With r2SCAN meta-GGA, we obtain for a thin (001)-oriented layer of Tm (roughly 8 Å in thickness, outermost Tm sites occupied by Y) (remark: doubtful) a WF of 3.07 eV.
In the lab, Ti (Im-3m) shows a volume of 17.68 Å³/atom (298 K, diffraction). Calculations on Ti (Im-3m) with DFT (PBEsol) yield a volume per atom of 16.5 Å3/atom.
Calculations on a (110)-oriented surface of cubic AlMn (#221) (d_slab = 18.5 Å) with optB86b-vdW yield a magnetization M of 1.21 Bohr magnetons per atom.
Calculations on orthorhombic KNi2P2Sb2 (#71) with DFT-LDA (remark: doubtful: it includes the strain energy of another functional's geometry) yield an enthalpy of formation of -0.21 eV atom⁻¹.
Calculations on a (10-10)-oriented surface of hexagonal Cu6TaTi2 (#191) (d_slab = 12.6 Å) with HISS yield a computed band gap of 0.00 eV.
Calculations on a (100)-oriented surface of tetragonal AgGaO4Zn2 (#121) (d_slab = 12.0 Å) with HSE06 hybrid DFT yield an avg. NN distance rNN of 1.915 Å, a geometric slab thickness excluding atomic radii of 11.59 Å and a min. internuclear distance of 1.786 Å.
With optB88-vdW, we obtain for V substituting for Nb in Ti3NbGe8 (C222) (1 in 4) an average DOS within approximately ±0.4 eV of the Fermi level of 0.355 states/eV per atom.
Calculations on a neutral La vacancy defect (Vac(La)) in tetragonal AgLaNiSi2 (#129) (30-atom host supercell, chemical potentials taken from the elemental phases) with DFT (PBEsol) yield a ΔEf of 5.08 eV.
With DFT-LDA, we obtain for Re incorporated on the Si sublattice (Re(Si)) in hexagonal Bi2O9Si3 (#176) (1 out of 6) a total magnetization of the cell of 1 Bohr magnetons and a maximum site-projected spin moment of 0.671 Bohr magnetons.
With HSE12s, we obtain for cubic Bi2Rh3S2 (#199) an average DOS within approximately ±0.4 eV of the Fermi level of 0.423 states/eV per atom.
With HSE06 hybrid DFT, we obtain for a neutral native Sb interstitial (Sb(i)) in hexagonal Ga3Hf3Sb3Ti7 (#189) (32-atom host supercell, chemical potentials taken from the elemental phases) (remark: doubtful: it includes the strain energy of another functional's geometry) a ΔEf of 0.02 eV.
Calculations on a (10-10)-oriented surface of trigonal CoNi3Pt2 (#164) (d_slab = 4.6 Å) with r2SCAN meta-GGA yield an average DOS within approximately ±0.2 eV of the Fermi level of 0.978 states/eV per atom, an electron spin polarization in an energy window around EF of -64.21 % and a maximum site-projected spin moment of 2.220 Bohr magnetons.
With HSE06 hybrid DFT, we obtain for In incorporated on the Sn sublattice (In(Sn)) (site 2 of 3) in triclinic GeSn (#2) (1 out of 12) an average DOS within approximately ±0.4 eV of the Fermi level of 0.167 states/eV per atom.
Calculations on Rb3TaS2Se2 (Fmm2) with MS0 yield a me* of 1.08 m0.
Calculations on Sr3CoC3N3 (P63/m) with r2SCAN meta-GGA yield a volume per atom of 17.6 Å3/atom.
Calculations on Si substituting for B (site 4 of 5) in In2B5N7 (Cm) (1 in 15) with PBE0-1/3 yield a computed largest Eg near the Fermi energy of 1.612 eV, a computed HOMO-LUMO gap of 1.612 eV and a maximum site-projected spin moment of 0.115 Bohr magnetons.
Calculations on Ru incorporated on the Fe sublattice (Ru(Fe)) in L12 Fe3Ge (1 out of 24) with OFR2 yield an average DOS within approximately ±0.4 eV of the Fermi level of 0.685 states/eV per atom, an electron spin polarization in an energy window around EF of -28.01 % and a maximum site-projected spin moment of 2.426 Bohr magnetons.
With vdW-DF2, we obtain for a (11-20)-oriented surface of rhombohedral AgAu2GaSc4 (#166) (d_slab = 9.5 Å) (remark: doubtful: it includes the strain energy of another functional's geometry) a surface energy γ of 0.91 J/m2.
With DFT (PBEsol), we obtain for a neutral Sn vacancy defect (Vac(Sn)) (site 1 of 2) in rhombohedral Au4CuInSn6 (#146) (supercell of 24 atoms) an average DOS within approximately ±0.4 eV of the Fermi level of 0.389 states/eV per atom.
With DFT-LDA, we obtain for a (10-10)-oriented surface of hexagonal CuMgP (#186) (d_slab = 6.8 Å) a valence band maximum below the vacuum level of 4.69 eV.
Calculations on monoclinic PtSSe3Sn (#8) with rev-vdW-DF2 yield an average DOS within approximately ±0.2 eV of the Fermi level of 0.062 states/eV per atom.
With r2SCAN meta-GGA, we obtain for a (001)-oriented surface of monoclinic Br2I4Rb2Tc (#12) (d_slab = 12.6 Å) (remark: doubtful: a label or description may not fit the structure that was computed) a surface energy γ of 0.08 J/m2.
Calculations on rhombohedral AgCuF6 (#148) with r2SCAN meta-GGA yield a C33 of 92.48 GPa, a C44 of 51.20 GPa, a maximum site-projected spin moment of 1.069 Bohr magnetons, an isotropic Poisson ratio (VRH) of 0.148, a longitudinal acoustic velocity (polycrystalline average) of 3.866 km s⁻¹ and a shear sound speed (polycrystalline) of 2.485 km s⁻¹.
With r2SCAN meta-GGA, we obtain for Fe incorporated on the Pd sublattice (Fe(Pd)) (13-fold site) in hexagonal Pd6Sn2Te (#189) (1 out of 18) (remark: doubtful) a substitutional energy of 1.52 eV.
Calculations on a (001)-oriented surface of β-BH4Na (#137) (d_slab = 11.6 Å) with sX-LDA yield a computed smallest direct gap of 6.602 eV.
Calculations on orthorhombic Al6TaW (#65) with EAM (force field) yield an enthalpy of mixing ΔH_mix from the I4/mmm end members TaAl3 and WAl3 of 2.457 meV/atom.
Calculations on B incorporated on the Si sublattice (B(Si)) (site 2 of 2) in tetragonal P4PdSi3 (#121) (1 out of 12) with HLE17 yield a computed largest Eg near the Fermi energy of 0.661 eV and a computed HOMO-LUMO gap of 0.000 eV.
With r2SCAN meta-GGA, we obtain for the (001) surface of YNiGeSi (Cmcm) (8.0 Å film) a surface energy γ of 1.31 J/m2.
With HSE06 hybrid DFT, we obtain for Se incorporated on the S sublattice (Se(S)) in monoclinic KNa2O3PS (#8) (1 out of 4) a lattice parameter a of 7.803 Å, a unit-cell parameter b of 8.038 Å, a unit-cell edge length c of 5.500 Å, an average distance from the dopant site to its nearest neighbor of 2.236 Å and a relative change in mean atomic volume of 1.572 %.
Calculations on a (110)-oriented surface of monoclinic TiV5 (#12) (d_slab = 7.3 Å) with r2SCAN+rVV10 yield a WF of 3.92 eV.
Calculations on a (110)-oriented surface of cubic CoGaPtSc (#216) (d_slab = 6.5 Å) with r2SCAN meta-GGA (remark: doubtful) yield a WF of 4.02 eV.
With r2SCAN meta-GGA, we obtain for Sb incorporated on the Se sublattice (Sb(Se)) in monoclinic Br3Gd5O10Se2 (#12) (1 out of 4) a substitutional energy of -0.41 eV.